First-principles data

In experiments on Ag3PS4 (Pmn21), the volume is 21.32 Å³/atom (diffraction). r2SCAN+D4+SOC predicts that silver tetrathiophosphate (Ag3PS4) (space group No. 121) has a V/N of 21.3 Å^3/atom.
rigid-ion Morse (force field) predicts that zirconium oxide (ZrO2) (space group No. 137) (strained +4.5% in shear between [100] and [001]) (remark: doubtful) has an E(ε) − E(0) of 7.726 meV atom⁻¹ and a shear component of the stress tensor of 4.982 GPa.
SCAN gives RbPt2Se3 (space group R-3m) a calculated bandgap energy of 1.25 eV.
DFT (r2SCAN) predicts that BeP2Sr2 (space group No. 36) (remark: without LO-TO splitting) has a highest Γ-point phonon frequency of 574 cm-1.
LAK gives AgCdHfPd (space group No. 216) a V/N of 19.1 Å^3/atom.
HISS gives Cs2F5Ni (space group No. 123) a speed of sound (longitudinal, polycrystalline) of 3.252 km/s, a transverse elastic wave velocity in the polycrystal of 1.851 km/s and a Debye temperature from elastic constants of 221.9 K.
WC gives hexagonal Mn3Sn (space group No. 194) a magnetization M of 2.41 μB/atom.
DFT-LDA gives Ga2S3Te2 (space group No. 12) (remark: doubtful: the cell and its end members may not have kept one structure) an energy relative to the composition-weighted average of Ga2Te5 and Ga2S5 in their C2/m forms of -9.017 meV atom⁻¹.
hybrid DFT (HSE06) predicts that PSb3Y4 (space group No. 65) has a density of electronic states g(E) within roughly 0.2 eV on either side of the Fermi level of 0.084 states/eV per atom.
DFT-LDA predicts that Cs2Cu2TeSe (space group Pm) has a frequency of the highest optical mode at Γ in the computed cell of 329.2 cm-1.
EAM (force field) predicts that Al3CuNi2 (space group No. 65) (under 5 GPa pressure) (remark: without LO-TO splitting) has a highest Γ-point phonon frequency of 342 cm-1.
Experiment gives PrCrO3 (Pm-3m) a volume of 11.77 Å³/atom (diffraction). hybrid DFT (HSE06) gives praseodymium chromite (PrCrO3) (space group No. 167) a V/N of 11.4 Å^3/atom.
DFT (r2SCAN) gives IrPt (space group No. 166) a density of electronic states g(E) within roughly 0.2 eV on either side of the Fermi level of 1.196 states/eV per atom and an average Fermi velocity of 4.747 10⁵ m/s.
PET-OMat-S (machine-learned potential) gives AsPSiSr (space group No. 24) a V/N of 24.6 Å^3/atom.
HISS predicts that AsBi2N (space group No. 123) has a lowest q = 0 optical phonon frequency ν_opt (minus sign if imaginary) of -306.0 cm-1.
hybrid DFT (HSE06) predicts that AlGa2Sb5Y2 (space group No. 160) has a mass density of 4.685 g/cm3, an average distance from each atom to its closest neighbor of 2.735 angstrom, a length of lattice vector a of 4.471 angstrom, a lattice parameter c of 58.54 angstrom and an average distance from the Sb site to its first coordination shell of 2.797 angstrom.